Calculated properties

We ran MACE-MPA-0 (machine-learned potential) on CuZnO2 (P3m1) and found that its bulk modulus is 126 GPa. We ran LDA (VWN) on MoW2GeSi5 (Cm) and found that its electronic density of states near the Fermi level (within about 0.4 eV) is 0.154 states/eV per atom. When cubic Al<sub>4</sub>CoRu<sub>3</sub> (Im-3m, #229) is calculated with DFT-PBE (remark: doubtful), the electronic density of states near the Fermi level (within about 0.4 eV) is 0.697 states/eV per atom. When a trigonal AlB<sub>2</sub>P<sub>2</sub>As(11-20) slab (P3m1, #156) (6.7-Å-thick slab) is calculated with DFT-r2SCAN, the ionization potential (IP) is 5.19 eV. When a slab cut parallel to the (010) plane of CrMnAs<sub>2</sub> (~12 Å thick, indexed on the ordered crystal's axes, outermost Cr replaced by Mo) is calculated with DFT-PBE, the net magnetization is 0.68 μB/atom. When a rhombohedral Zn<sub>2</sub>SSe(11-20) slab (R3m, #160) (5.8-Å-thick slab) is calculated with DFT-PBEsol, the γ<sub>surf</sub> is 0.48 J/m2. When a two-dimensional structure of hexagonal MoSeTe (P6<sub>3</sub>mc, #186) (thickness 1 layer) is calculated with rev-vdW-DF2, the calculated energy gap is 1.33 eV. We ran DFT-r2SCAN on Cl substituting for S (site 5 of 5) in Zr2Sn2S7Se (Cm) (1 in 14) and found that its calculated widest gap in the density of states around E<sub>F</sub> is 0.502 eV and its calculated energy gap between occupied and unoccupied states is 0.000 eV. We ran DFT (LDA) on SiSn (P3m1) and found that its calculated energy gap between occupied and unoccupied states is 0.044 eV. When a hexagonal LaPd<sub>2</sub>In(10-10) slab (P6<sub>3</sub>/mmc, #194) (4.0-Å-thick slab) is calculated with DFT-PBEsol, the electronic density of states near the Fermi level (within about 0.2 eV) is 0.732 states/eV per atom. When a trigonal Al<sub>3</sub>NPAs(11-20) slab (P3m1, #156) (5.5-Å-thick slab) is calculated with DFT-PBE (remark: doubtful: it includes the strain energy of another functional's geometry), the γ<sub>surf</sub> is 0.58 J/m2. We ran DFT-r2SCAN on Al3GaN4 (Cm) and found that its calculated energy gap is 4.10 eV. Experiment gives Al0.75Ga0.25N (alloy, wurtzite, P63mc) a band gap of 5.25 eV (film, 300 K, deep-UV photoluminescence).